First-principles data

Ta2V3O12 (#60); r²SCAN; bulk modulus 73 GPa
TiTa3Ni12 (#123); r²SCAN; bulk modulus 235 GPa
ordered Cs0.5Li0.5Sn (#2); r2SCAN+rVV10; bulk modulus 15 GPa
Na2PdPtIn (P2/m); r2SCAN+rVV10; bulk modulus 53 GPa
Nb2WO8 (#31); r²SCAN; bulk modulus 160 GPa
FeCo8 (I4/mmm); r²SCAN; bulk modulus 205 GPa
NaLi2TaO4 (#15); r²SCAN; bulk modulus 77 GPa
V4Au2C3 (#164); r²SCAN; bulk modulus 223 GPa
NbCr4N (#129); r²SCAN; bulk modulus 163 GPa
α-Bi2Se3; r2SCAN+rVV10; bulk modulus 34 GPa; vs observed: bulk modulus = 53 GPa (rhombohedral tetradymite, 300 K, high-pressure powder XRD)
Ca4Y2WO8F4 (#2); r2SCAN+rVV10; bulk modulus 120 GPa
Ba3Sn2RuO9 (#123); r²SCAN; bulk modulus 163 GPa
TiSi39C40 (#8); r²SCAN; bulk modulus 225 GPa
V4MoC4 (#14); r²SCAN; bulk modulus 240 GPa
LuCu3O6 (#12); r2SCAN+U+rVV10; bulk modulus 95 GPa
VW5Sn (#139); r²SCAN; bulk modulus 206 GPa